First-principles data

1. chalcopyrite cadmium silicon arsenide, +2% biaxial strain in the (100) plane: r²SCAN+rVV10 computed smallest direct gap 0.941 eV; vs measured: unstrained CdSiAs2 (chalcopyrite, I-42d): band gap = 1.55 eV (at Γ)
2. BaSrF2Br2 (space group P4mm): revTPSS computed smallest direct gap 5.010 eV
3. ZnCd₂Te₃ (space group P3m1, No. 156): LDA computed smallest direct gap 0.666 eV
4. Ag₂TeCl₆ (space group R3̄, No. 148): HSE06+D3(BJ) computed smallest direct gap 3.672 eV
5. CdSiN₂ (space group I4̄2d, No. 122), at 10 GPa: HISS+SOC computed smallest direct gap 4.683 eV
6. B₄N₃P (space group Cm, No. 8), -0.5% biaxial strain in the (001) plane: HSE06 computed smallest direct gap 2.024 eV
7. hexagonal diamond silicon, +0.75% biaxial strain in the (0001) plane: HSE06 computed smallest direct gap 1.580 eV; vs measured: unstrained Si (phase not stated): smallest direct gap = 3.4 eV (4.2 K, at Γ point)
8. SrCa₂As₂ (space group P3̄m1, No. 164), -1.2% biaxial strain in the (0001) plane: optB88-vdW computed smallest direct gap 1.829 eV
9. In₃GaP₃As (space group Amm2, No. 38), +2% biaxial strain in the (001) plane: r²SCAN computed smallest direct gap 0.661 eV
10. TlGa₂AlAs₄ (space group I4̄2m, No. 121): revM06 computed smallest direct gap 2.401 eV
11. GaSiS (space group R3̄m, No. 166): HSE06 computed smallest direct gap 1.753 eV
12. MgHg₂ZnS₄ (space group R3m, No. 160): TASK computed smallest direct gap 1.678 eV
13. CdSiAsP (space group I2₁2₁2₁, No. 24): optB86b-vdW computed smallest direct gap 1.084 eV
14. PbMgSSe (space group P4̄m2, No. 115), on the lattice of CdMgSSe: HISS+SOC computed smallest direct gap 0.424 eV
15. Mg₂CdZnTe₄ (space group I4̄2m, No. 121): PBEsol computed smallest direct gap 1.501 eV
16. CsCl-type cesium iodide: HSE06 computed smallest direct gap 4.782 eV; vs measured: band gap = 6.1 eV (CsCl type)
17. hafnium triselenide (space group P2₁/m, No. 11), -1.5% uniaxial strain along [010]: HSE06+D3(BJ) computed smallest direct gap 0.847 eV, energy relative to the unstrained cell 2.360 meV/atom, uniaxial stress, positive in tension -2.137 GPa
18. ferroelectric orthorhombic hafnium dioxide: CAM-B3LYP computed smallest direct gap 9.511 eV; vs measured: HfO2 (monoclinic, P21/c): smallest direct gap = 5.61 eV (powder, 300 K, diffuse reflectance)
19. LuSi₂NbO₈ (space group I4̄, No. 82), on the lattice of ScSi2NbO8: DSH+SOC computed smallest direct gap 5.557 eV
20. ruthenium(VIII) oxide (space group I4̄2m, No. 121), at 3 GPa: vdW-DF3-opt2 computed smallest direct gap 2.165 eV
21. MgZnIn₄O₈ (space group F4̄3m, No. 216), -2.25% uniaxial strain along [111], other dimensions held: r²SCAN computed smallest direct gap 2.342 eV
22. CsHO (space group Cmc2₁, No. 36), on the lattice of FrHO: r²SCAN computed smallest direct gap 4.225 eV
23. Fr₆Se₂IBr (space group P6̄m2, No. 187): DD-r²SCANH computed smallest direct gap 3.298 eV
24. Pb₃S₂BrCl (space group Cm, No. 8): r²SCAN computed smallest direct gap 1.800 eV